Simulation summary

ZnO (P42/mmc) by LDA -> mean atomic volume 11.5 Å3/atom; vs lab value: ZnO (P63mc): volume = 11.90 Å³/atom (298 K, diffraction)
MgCd2ZnO4 (P3m1) by PBEsol -> mean atomic volume 13.9 Å3/atom
Al4Te2SeS (P3m1) by LDA -> electron band mass 0.45 m0
LiBiO3 (R-3c), +2% biaxial strain in (0001), no Poisson relaxation by PBE -> energy difference ΔE with respect to the unstrained lattice 6.864 meV atom⁻¹, average in-plane stress (tensile positive) 4.581 GPa
Ti3VO8 (Cm), -0.5% biaxial strain in the (001) plane by PBE -> lattice parameter a 12.22 Å, length of lattice vector b 3.743 Å, c lattice constant 6.616 Å, mass density 3.700 g/cm³, average nearest-neighbor distance 1.843 Å, d_min(V–first shell) 1.666 Å
In2GaAlSbAs3 (Cm), under uniaxial strain of -4.5% in the [100] direction, other dimensions fixed by PET-OMat-S (machine-learned potential) -> energy difference ΔE with respect to the unstrained lattice 18.83 meV atom⁻¹, longitudinal stress in uniaxial tension (+) or compression (−) -4.868 GPa
1T-HfSe2 (P-3m1), pressurized to 2 GPa by vdW-DF-cx -> mean atomic volume 23.1 Å3/atom
Sn5SSe4 (Immm) by PET-MAD-S 1.6 (machine-learned potential) -> lowest zone-center optical phonon frequency (negative if imaginary) -105.6 cm-1
ZrSnSSe3, 2D slab, +3.6% uniaxial strain along the shortest lattice vector, other dimensions fixed by PBEsol (remark: doubtful) -> work function Φ 6.16 eV
BiSbSeTe2 (P1), [100]–[001] shear strain: +2.25% by r2SCAN+D3(BJ) -> calculated Eg 0.38 eV
RuIrSi4 (P4/mmm), +2% biaxial strain in the (110) plane, other dimensions held by PET-OMat-S (machine-learned potential) (remark: doubtful: it relaxed to a cell whose proportions differ from the given one's by over 8%) -> energy difference ΔE with respect to the unstrained lattice 15.26 meV atom⁻¹, average in-plane stress (tensile positive) 7.497 GPa
WMo3Se3S3Te2 (Pm), +3% biaxial strain in the (001) plane by GW (G0W0@PBE) -> calculated smallest direct gap 0.867 eV
4H-Ge (P63/mmc), +1.5% biaxial strain in the (0001) plane by PBE0 (remark: doubtful: the step to a band edge, which was taken from another method's bands, may not hold here) -> calculated Eg 0.37 eV
KAlGeO4 (P31c) by PBEsol -> electron band mass 0.45 m0
MgGe2SnO5 (P3m1) by rVV10 -> mass density 4.508 g/cm³, average nearest-neighbor distance 2.057 Å, lattice parameter a 3.253 Å, mean distance between the magnesium site and the 3 closest atoms 1.882 Å
Mg3Cd3S4Se2 (Cm) by SevenNet-l3i5 (machine-learned potential) -> mean atomic volume 20.5 Å3/atom
ordered InSe0.5S0.5 (P-6m2), -1.5% strain applied along the [11-20] axis by PET-OMAD-S+D3(BJ) (machine-learned potential) -> mean atomic volume 25.9 Å3/atom
MgGa2N2F2 (F-43m) by r2SCAN -> mean atomic volume 12.0 Å3/atom
Bi-I, -1.5% biaxial strain in (0001), no Poisson relaxation by r2SCAN -> lowest zone-center optical phonon frequency (negative if imaginary) 90.63 cm-1
Fe7Pt8Ni (Cmmm), at 8 GPa by PET-OMat-S (machine-learned potential) -> mean atomic volume 12.8 Å3/atom
ordered Hf0.75Zr0.25O2 (P-42m), (001) biaxial strain, ε = +1% by GLLB-SC -> electron band mass 1.13 m0
FeAl (Pm-3m) by PBEsol -> density of states within about 0.2 eV of the Fermi energy 1.062 states/eV per atom, ⟨vF⟩ 3.210 10⁵ m/s, degree of spin polarisation around EF -73.50 %, largest single-site spin moment (m_max) 0.734 Bohr magnetons; vs lab value: ordered moment = 0 μB (for Fe)
BaSrTi2O6 (Cm) by r2SCAN -> lattice parameter a 5.612 Å, length of lattice vector b 5.604 Å, c lattice constant 7.926 Å, mass density 5.552 g/cm³, average nearest-neighbor distance 2.069 Å, cell angle beta (conventional cell) 90.11 deg
ferroelectric LiNbO3 (R3c), +1.5% biaxial strain in the (0001) plane by HSE06@PBE -> calculated smallest direct gap 5.452 eV; vs lab value: unstrained LiNbO3 (R3c): smallest direct gap = 4.3 eV (single crystal, 298 K, direct transition)
Na2LiAsO4 (P-6m2) by PBEsol -> calculated Eg 0.00 eV
Ti2OTeCl2 (Pmm2) by LDA+U -> density of states within about 0.2 eV of the Fermi energy 0.572 states/eV per atom
Ge3SiO8 (Immm), -3.6% uniaxial strain along [100], other dimensions held by PBE0@PBE -> calculated smallest direct gap 5.226 eV
gamma-Co2SiO4, (001) biaxial strain, ε = +3% by PBE (remark: doubtful) -> lattice strain Δd/d0 of the (001) planes -2.679 %
LiBiO2 (R-3m) by HSE06@PBE -> calculated Eg 2.13 eV
BaSrTiZrO6 (Pmmm) by PBE (remark: doubtful: it includes the strain energy of another functional's geometry) -> heat of formation -3.17 eV per atom
ZnSiO3 (Imm2), -2% biaxial strain in the (010) plane by PBEsol -> lattice parameter a 2.696 Å, length of lattice vector b 11.01 Å, c lattice constant 5.750 Å, mass density 5.507 g/cm³, average nearest-neighbor distance 1.813 Å, d_min(O–first shell) 1.742 Å; vs lab value: unstrained ZnSiO3 (ilmenite, R-3): density = 5.253 g/cm³ (X-ray density, powder X-ray diffraction)
ordered HgS0.5Te0.5 (P-4m2) by HSE06 -> calculated Eg 0.00 eV